First-principles data

r²SCAN gives LiAg2AlF6 in Fm-3m (remark: without LO-TO splitting) a maximum zone-center phonon frequency (no LO-TO splitting) of 588 cm-1.
r2SCAN+rVV10 gives KSn2SbTe in R3m, no. 160 a mass per unit volume of 5.19 g/cm^3, a formation energy with respect to competing phases of 35 meV/atom and an atomisation energy per atom of 3.06 eV per atom.
HSE06 gives KTaWO6 in Ima2, no. 46 a calculated min. direct gap of 4.99 eV and a calculated Eg^SOC of 4.70 eV.
r²SCAN gives SrNiSb in I4_1md, no. 109 a heat of formation of -0.71 eV per atom.
r²SCAN gives Na2Sr2Ti4VSi2O16(PO4) in P1, no. 1 (remark: without LO-TO splitting) a maximum zone-center phonon frequency (no LO-TO splitting) of 1031 cm-1.
a learned potential, on a structure that the potential relaxed and DFT didn't predicts that Rb2W4O13 in Cmm2, no. 35 has an equilibrium volume V0 from ML force field relaxation only (no DFT relaxation) of 14.43 A^3/atom, a MLFF formation energy E_form of the MLFF-optimised structure without DFT re-optimisation of -2.298 eV per atom and a MLP-predicted formation energy with respect to competing phases for a structure relaxed by the MLP only, without DFT of 7 meV/atom.
DD-r2SCANH with spin-orbit coupling gives Cs2TeO4 in P4122 a smallest vertical gap relative to the band gap Eg, both from DD-r2SCANH of 0.03 eV.
r2SCAN+rVV10 with independent particles and HSE06's gap, at long wavelengths gives Si3Cl4F6 in P-1 an independent-particle birefringence Δn in the long-wavelength limit of 0.118 and a static refractive index in the independent-particle approximation of 1.57.
r²SCAN predicts that PrPd2Bi in Fm-3m, no. 225 has a formation energy with respect to competing phases of 111 meV/atom and a total density of states (TDOS) at EF of 0.32 per eV per atom.
r2SCAN+rVV10 predicts that ScIn2GaCl6 in Fm-3m has a largest principal effective mass of holes of 0.64 m_e, a vertical energy spacing from the valence band edge to the next band below of 2.17 eV, a minimum interband spacing to the next-higher band over near-edge electron states of 0.25 eV, a minimum energy spacing between the highest and second-highest valence bands near the band edge of 2.05 eV, an abs(Ec↑ − Ec↓) of 0.00 eV and an abs(Ev↑ − Ev↓) of 0.00 eV.
r²SCAN gives Li6B3Sb in C2/m, no. 12 a heat of formation of -0.39 eV per atom.
r²SCAN gives Th2Be3Ge in P-6m2 a heat of formation of -0.30 eV per atom.
HSE06 gives double perovskite Pb2MgTeO6 in R-3, no. 148 a calculated min. direct gap of 4.34 eV.
r2SCAN+rVV10 gives Ag2CdGeSe4 in I-4, no. 82 an effective mass of electrons of 0.09 m_e.
In experiments on K3Ag3As2 (R-3m), the volume is 27.64 Å³/atom (diffraction). HSE06 predicts that K3Ag3As2 in R-3m, no. 166 has a volume of 28.5 A^3/atom.
r²SCAN predicts that BiGeSbO6 in P312, no. 149 has an ion-clamped dielectric constant (r²SCAN) of 4.63.